LDA gives the (001) surface of TiO2(B) [C2/m] (12.7 Å film) an ionisation energy of 7.28 eV. In experiments on TiO2 (P42/mnm), the ionisation energy is 7.57 eV (single crystal, (001) face, UPS work function plus XPS valence-band edge).
AM05 predicts that a neutral K interstitial in K3BaSe2Cl [P4/mmm] (28-atom cell) (remark: doubtful: the moment doesn't fit the electron count, so bands are partly filled on this k-mesh) has a calculated largest gap near E_F of 0.564 eV and a calculated E_LUMO − E_HOMO of 0.000 eV.
GGA-PBE gives the point defect Sb_Ta in Cs2TaCl6 [Fm-3m] (1 of 4 replaced) (remark: doubtful: the average over energy may be far from the value at the Fermi level itself, and can even change the other way) a N(E) within ~0.4 eV of E_F of 0.327 states/eV per atom.
GGA-PBE predicts that AuGaPAs [R3m] has a N(E) within ~0.2 eV of E_F of 0.403 states/eV per atom and an average v_F of 6.123 10⁵ m/s.
GGA-PBE predicts that Al5P3Sb2 [R3m] has an average volume per atom of 24.3 Å³/atom.
SevenNet-0 (machine-learned potential) predicts that HfWN2 [P-3m1] has a bulk modulus K of 411 GPa.
LDA predicts that the (010) surface of HfTiO4 [Pc] (9.8 Å film) has an ionisation energy of 8.01 eV.
rSCAN predicts that the point defect La_Ba in rhombohedral BaTiO3 [R3m] (with 25% lanthanum) (remark: doubtful) has a total spin magnetic moment of the cell of 0.250 μ_B and a maximum site-projected spin moment of 0.056 μ_B.
GGA-PBE gives a (110) slab of NbP [I41md] (8.2 Å thin film) (remark: doubtful: it includes the strain energy of another functional's geometry) a γ_surf of 2.15 J m⁻².
rev-vdW-DF2 predicts that a two-dimensional structure of delta-GaSe (layer count 3) has a cleavage energy E_cl of 0.26 J m⁻².
HSE gives Zn2SSe [R3m] a calculated band gap of 2.50 eV.
r²SCAN predicts that Ti3V2Si3 [P63/mcm] has a N(E) within ~0.4 eV of E_F of 0.622 states/eV per atom.
HSE03 gives a two-dimensional structure of SnZnSe2 [R3m] (layer count 3) (remark: doubtful: the gap is so narrow that the bands may be crossed or inverted) a calculated direct gap E_g,dir of 0.474 eV.
LAK predicts that the neutral point defect Ge_Sn (site 2 of 2) in Sn3GeO8 [Immm] (24-atom supercell) has a calculated largest gap near E_F of 1.633 eV and a calculated E_LUMO − E_HOMO of 1.633 eV.
GGA-PBEsol predicts that the neutral point defect V_Ge (next to 2 Ge and 2 Si) in SiGe [I-4m2] (30-atom simulation cell, -0.8% equibiaxial strain parallel to (001)) has an average displacement of first-nearest-neighbor atoms away from the defect site of -0.450 angstrom and a largest displacement of a host atom of 0.516 angstrom.
PBE+D3(BJ) predicts that a two-dimensional structure of PtS2 [P-3m1] (layer count 4) has an electron effective mass of 0.37 m_0.
rev-vdW-DF2 gives a (10-10) slab of 2H-SiC (d_slab = 5.3 Å, hydrogen termination) an electron affinity (EA) of 1.65 eV.
GGA-PBE gives the neutral point defect V_Te (site 6 of 6) in a sheet of Bi2InSbTe6 (20-atom supercell) a vertical height h between the lowest and highest atoms of 7.480 angstrom, an average displacement of first-nearest-neighbor atoms away from the defect site of -0.036 angstrom and a largest displacement of a host atom of 0.176 angstrom.
SevenNet-l3i5 (machine-learned potential) predicts that Mg2Zn3CdO6 [Cm] has a polycrystalline shear wave velocity of 2.732 km/s and an elastic-constant Debye temperature T_D of 388.8 K.
GGA-PBEsol predicts that the neutral point defect V_Si in FeB-type TiSi [Pnma] (32-atom supercell) has a N(E) within ~0.4 eV of E_F of 0.563 states/eV per atom.
PET-MAD-S 1.6+D3(BJ) (machine-learned potential) gives a sheet of Hf3TiSe8 [C2/m] (1 layer) a cleavage energy E_cl of 0.37 J m⁻².
GGA-PBEsol gives the point defect Ti_Al (site 3 of 4) in InAl4Sb5 [Cm] (1 of 12 replaced) (remark: doubtful) a ΔE_sub of 1.08 eV.
MACE-MPA-0 (machine-learned potential) predicts that InAl3Sb4 [Pmm2] has a bulk modulus K of 49 GPa.
SevenNet-0 (machine-learned potential) predicts that a (10-10) slab of TaN [P63/mmc] (12.5 Å thin film) has a γ_surf of 1.43 J m⁻².
HSE gives the (11-20) surface of PbAl2HfO6 [P-3m1] (5.2 Å film) an ionisation energy of 5.50 eV.
PBE+D3 predicts that a thin film exposing the (010) face of Si2N2O (about 8 Å thick, with arsenic in place of the outermost nitrogen) has an ionisation energy of 4.81 eV.
PET-OMat-S (machine-learned potential) predicts that the (11-20) surface of BaCa2S3 [P-3m1] (6.2 Å film) has a γ_surf of 0.78 J m⁻².
GGA-PBEsol gives a two-dimensional structure of W2ReS5Se (remark: doubtful) a N(E) within ~0.4 eV of E_F of 0.391 states/eV per atom.
WC gives AlInGa6N8 [P1] (remark: doubtful: it includes the strain energy of another functional's geometry) an enthalpy of formation of -0.54 eV per atom.
PET-OMat-S (machine-learned potential) predicts that the point defect Te_Br in Cs2SnBr2I4 [I4/mmm] (1 of 8 replaced) has a ΔE_sub of 2.19 eV.
rev-vdW-DF2 gives GeBiSbSe4 [R3m] an average volume per atom of 26.6 Å³/atom.
PET-MAD-S 1.6 (machine-learned potential) gives AgSiF6 [P-1] (remark: doubtful: it includes the strain energy of another functional's geometry) an enthalpy of formation of -2.57 eV per atom.